Task: estimate the HSE06 result for Mg4SeSTe2 (space group No. 40).
Answer: cell volume per atom 28.7 Å³ per atom

Q: What does r2SCAN give for InCuSnS3 (space group No. 40)?
A: The cell volume per atom is 20.9 Å³ per atom.

Q: What does vdW-DF3-opt1 give for Rb2VSeCl5 (space group I4mm)?
A: The cell volume per atom is 25.6 Å³ per atom.

Task: estimate the PBEsol result for In3AlN3P (space group P3m1).
Answer: cell volume per atom 16.2 Å³ per atom

Q: What does r2SCAN give for C6H28N6S6Ge2 (space group P-1)?
A: The cell volume per atom is 10.7 Å³ per atom.

Q: What does HSE06+D3 give for Zr2Sn2S5Se3 (space group No. 156)?
A: The cell volume per atom is 24.4 Å³ per atom.

Q: What does PET-OMat-S+D3(BJ) (machine-learned potential) give for HfMnRhGe (space group No. 216)?
A: The cell volume per atom is 14.2 Å³ per atom.

Q: What does vdW-DF-C09 give for YScC3N6 (space group No. 8)?
A: The cell volume per atom is 11.6 Å³ per atom.

In experiments on C2H5Cl (P21/c) at ambient pressure, the volume is 10.85 Å³/atom (100 K, diffraction).
Q: What does r2SCAN+D3(BJ) give for C2H5Cl (space group P21/c) (at 3 GPa)?
A: The cell volume per atom is 8.4 Å³ per atom.

Q: What does EAM (force field) give for Pd4Ag (space group No. 166) (ε_[11-20] = +1%, uniaxial)?
A: The cell volume per atom is 15.2 Å³ per atom.

Q: What does PET-MAD-S 1.6 (machine-learned potential) give for SrAu2GeO4 (space group No. 23)?
A: The cell volume per atom is 16.8 Å³ per atom.

Q: What does PET-OMat-S (machine-learned potential) give for CoPt6Sn (space group P4/mmm)?
A: The cell volume per atom is 15.7 Å³ per atom.

Task: estimate the PET-OMat-S (machine-learned potential) result for Li2SiTeO6 (space group No. 146).
Answer: cell volume per atom 10.2 Å³ per atom

Q: What does PBEsol give for Ga2AlN3 (space group No. 8) (ordering with Cm symmetry, 44% of pairs unlike)?
A: The cell volume per atom is 11.1 Å³ per atom.

Task: estimate the r2SCAN+D3(BJ) result for B2S2O9 (space group No. 5) (at a pressure of 1.5 GPa).
Answer: cell volume per atom 10.1 Å³ per atom

Task: estimate the HSE12+SOC result for CaAuIn3 (space group I4mm).
Answer: cell volume per atom 25.1 Å³ per atom

Task: estimate the r2SCAN result for MoRu3Si2 (space group No. 123).
Answer: cell volume per atom 13.1 Å³ per atom

Q: What does PET-OMat-S (machine-learned potential) give for Pt6CdAl (space group No. 123)?
A: The cell volume per atom is 15.8 Å³ per atom.

Task: estimate the PBEsol result for Mn2Ag2AsS6 (space group No. 15).
Answer: cell volume per atom 18.1 Å³ per atom

Task: estimate the PET-OMAD-S+D3(BJ) (machine-learned potential) result for As2SnTeSe4 (space group P1).
Answer: cell volume per atom 26.3 Å³ per atom

Task: estimate the PBEsol result for Gd3O (space group No. 182).
Answer: cell volume per atom 23.0 Å³ per atom

In the lab, Ca3SiO (Pnma) shows a volume of 20.98 Å³/atom (diffraction).
Task: estimate the PET-OMat-S (machine-learned potential) result for Ca3SiO (space group No. 74).
Answer: cell volume per atom 21.1 Å³ per atom

Q: What does MACE-MPA-0 (machine-learned potential) give for Ti2TlN (space group No. 160)?
A: The cell volume per atom is 14.9 Å³ per atom.

Q: What does rev-vdW-DF2 give for 3R-Lu2CCl2 (at a pressure of 1 GPa)?
A: The cell volume per atom is 19.6 Å³ per atom.

Q: What does PBEsol give for CdGaSbSe (space group R3m)?
A: The cell volume per atom is 28.4 Å³ per atom.

Q: What does r2SCAN give for RbAlP (space group No. 12) (ε_[010] = +0.8%, uniaxial)?
A: The cell volume per atom is 26.0 Å³ per atom.

Task: estimate the BLYP result for AgAl2S4 (space group No. 111) (+0.5% equibiaxial strain in (001)).
Answer: cell volume per atom 24.1 Å³ per atom

Q: What does MACE-MPA-0 (machine-learned potential) give for CdMg3S4 (space group No. 25)?
A: The cell volume per atom is 23.9 Å³ per atom.

Q: What does SevenNet-0+D3(BJ) (machine-learned potential) give for In2GaBNP3 (space group No. 1) (-1% equibiaxial strain in (010))?
A: The cell volume per atom is 17.3 Å³ per atom.

As measured, RbH (Fm-3m) has a volume of 27.35 Å³/atom (298 K, diffraction).
Task: estimate the PET-OMat-S (machine-learned potential) result for rocksalt RbH.
Answer: cell volume per atom 27.7 Å³ per atom

Q: What does PBEsol give for Mo4MnGaSe8 (space group No. 216)?
A: The cell volume per atom is 20.3 Å³ per atom.

Q: What does HSE06 give for In2Ga3P5 (space group No. 44) (-0.8% equibiaxial strain in (100))?
A: The cell volume per atom is 22.1 Å³ per atom.